Calculated properties

AgCu$_{4}$Al$_{3}$ (Pmma), point defect Au$_{\mathrm{Ag}}$, 1 out of 4; DFT (PBEsol); density of electronic states g(E) within roughly 0.4 eV on either side of the Fermi level: 0.233 states/eV per atom
MgLaSi2 (I41/amd), Zr substituting for La, 1 in 8; DFT (PBEsol); density of electronic states g(E) within roughly 0.4 eV on either side of the Fermi level: 0.310 states/eV per atom
Sc$_{6}$In$_{2}$O (Fm$\bar{3}$m), neutral point defect V$_{\mathrm{Sc}}$, supercell of 36 atoms; DFT (PBEsol); density of electronic states g(E) within roughly 0.4 eV on either side of the Fermi level: 0.977 states/eV per atom
Y2HfN3 (P-3m1), Sn substituting for Hf, 1 in 4; r²SCAN+SOC; density of electronic states g(E) within roughly 0.4 eV on either side of the Fermi level: 0.220 states/eV per atom
Sr$_{2}$MgIr$_{3}$Sb$_{4}$ (P$\bar{4}$m2); rMS-RPBEl; density of electronic states g(E) within roughly 0.4 eV on either side of the Fermi level: 0.510 states/eV per atom
MgTi$_{3}$N (R$\bar{3}$m), point defect Zr$_{\mathrm{Ti}}$, 1 out of 21; DFT (PBEsol); density of electronic states g(E) within roughly 0.4 eV on either side of the Fermi level: 0.717 states/eV per atom
spinel Mg$_{2}$VO$_{4}$, point defect Zr$_{\mathrm{V}}$, 1 out of 4; DFT (PBEsol); density of electronic states g(E) within roughly 0.4 eV on either side of the Fermi level: 0.284 states/eV per atom; spin polarization ratio near the Fermi energy: 99.17 %; M$_{tot}$ per cell: 3 μB; largest on-site spin moment: 0.899 μB
W$_{6}$IrAl (Pm$\bar{3}$), point defect Sn$_{\mathrm{Al}}$, 1 out of 4; SCAN; density of electronic states g(E) within roughly 0.4 eV on either side of the Fermi level: 0.697 states/eV per atom
In$_{3}$Te (R$\bar{3}$m), neutral point defect H$_{\mathrm{i}}$, supercell of 28 atoms; BEEF-vdW; density of electronic states g(E) within roughly 0.4 eV on either side of the Fermi level: 0.397 states/eV per atom
VMoC (Pca2$_{1}$); hybrid DFT (HSE06); density of electronic states g(E) within roughly 0.4 eV on either side of the Fermi level: 0.423 states/eV per atom
TaCo2Al (Fm-3m); HSE12s; density of electronic states g(E) within roughly 0.4 eV on either side of the Fermi level: 0.296 states/eV per atom; spin polarization ratio near the Fermi energy: -30.27 %; largest on-site spin moment: 1.754 μB; vs experiment: ordered moment 0.75 μB (for Co)
Hf2Pt9Zn (P4/mmm); DFT (PBEsol); density of electronic states g(E) within roughly 0.4 eV on either side of the Fermi level: 0.504 states/eV per atom
Co$_{4}$Ag$_{5}$Cu$_{3}$ (P3m1), point defect Au$_{\mathrm{Ag}}$ (site 5 of 5), 5% Au doping; TASK; density of electronic states g(E) within roughly 0.4 eV on either side of the Fermi level: 0.575 states/eV per atom; spin polarization ratio near the Fermi energy: -55.20 %; M$_{tot}$ per cell: 31.27 μB; largest on-site spin moment: 2.065 μB
HfZrNbS$_{6}$, neutral point defect V$_{\mathrm{Hf}}$ in a sheet, supercell of 36 atoms; hybrid DFT (HSE06); density of electronic states g(E) within roughly 0.4 eV on either side of the Fermi level: 0.002 states/eV per atom
Ca$_{2}$Pt$_{7}$GaSi$_{3}$ (I$\bar{4}$m2), point defect As$_{\mathrm{Si}}$ (5-fold site), 1 out of 6; DFT (PBEsol); density of electronic states g(E) within roughly 0.4 eV on either side of the Fermi level: 0.323 states/eV per atom
Sn$_{3}$Si$_{4}$C$_{3}$ (Cm), neutral point defect V$_{\mathrm{Si}}$ (next to 3 Si), supercell of 30 atoms; hybrid DFT (HSE06); density of electronic states g(E) within roughly 0.4 eV on either side of the Fermi level: 0.162 states/eV per atom